| crystal | space group | system | functional | remark | result | measured |
|---|---|---|---|---|---|---|
| PbCaTi2O6 | Pmm2 | - | DFT (PBEsol) | doubtful | harmonic mean of the directional hole effective masses 1.385 m₀ | - |
| indium aluminum phosphide (In₃AlP₄) | Cm | -1.6% strain applied along the [001] axis | CHGNet 0.3.0 (machine-learned potential) | - | strain-induced change in total energy 0.563 meV per atom; axial stress under uniaxial loading (tensile positive) -0.485 GPa | - |
| iron cobalt boride (FeCoB₂) | P2₁/m | -3% biaxial strain parallel to (100) | PET-OMat-S (machine-learned potential) | - | strain-induced change in total energy 23.43 meV per atom; direction-averaged in-plane stress σip (positive for tension) -16.30 GPa | - |
| orthorhombic germanium(II) telluride | - | - | rev-vdW-DF2 | - | E − E_rocksalt -2.28 meV per atom | - |
| wurtzite zinc monoselenide | P6₃mc | starting from the wurtzite structure | Stillinger-Weber (force field) | - | bulk modulus K 63 GPa | ZnSe (F-43m): bulk modulus 61.8 GPa |
| tantalum germanide (TaGe) | I-4m2 | - | PBE+SOC | - | formation energy per atom 0.29 eV atom⁻¹ | - |
| Ge4SSe2Te | Pm | +0.75% biaxial strain in the (001) plane | rVV10 | without LO-TO splitting | highest phonon wavenumber at q = 0 (without LO–TO splitting) 273 1/cm | - |
| HfZr2TiO8 | Pm | - | PET-OMAD-S (machine-learned potential) | - | average volume per atom 9.7 A^3/atom | - |
| magnesium cadmium chloride (MgCdCl₄) | - | two-dimensional structure, +2% in-plane uniaxial strain perpendicular to the shortest lattice vector | PET-MAD-S 1.6+D3(BJ) (machine-learned potential) | - | strain-induced change in total energy 1.613 meV per atom; uniaxial stress (tension positive) 0.629 N/m | - |
| STe₃Zr₂ | P-3m1 | using the Mo₂STe₃ cell parameters | rev-vdW-DF2 | doubtful | electronic DOS in a window of about ±0.4 eV centered on the Fermi energy 0.891 states/eV per atom | - |
| magnesium cobalt oxide (MgCoO₂) | P3m1 | - | vdW-DF-C09 | - | maximum local spin moment 2.531 Bohr magnetons | - |
| indium aluminum arsenide (InAl₂As₃) | P3m1 | - | PBE0@PBE | - | calculated minimum direct band gap 2.414 eV | - |
| tungsten vanadium silicide (W₃VSi₈) | P2/m | - | MS2 | doubtful: it includes the strain energy of another functional's geometry | formation energy per atom -0.23 eV atom⁻¹ | - |
| L10 FeNi | P4/mmm | - | DFT (PBEsol) | - | electronic DOS in a window of about ±0.2 eV centered on the Fermi energy 0.640 states/eV per atom; average band velocity magnitude at EF 4.582 10⁵ m/s; near-EF spin polarization -29.76 %; maximum local spin moment 2.529 Bohr magnetons | FeNi (alloy, Fm-3m): ordered moment 2.6 μB (for Fe, neutron diffuse scattering) |
| ScNbGa₂ intermetallic | Pmm2 | - | PET-OMAD-S (machine-learned potential) | - | average volume per atom 17.7 A^3/atom | - |
| indium aluminum gallium nitride (In₂AlGaN₄) | Cm | +0.5% biaxial strain parallel to (100) | DFT (PBEsol) | - | harmonic mean of the directional hole effective masses 0.275 m₀; strain-induced change in total energy 0.598 meV per atom; direction-averaged in-plane stress σip (positive for tension) 1.585 GPa | - |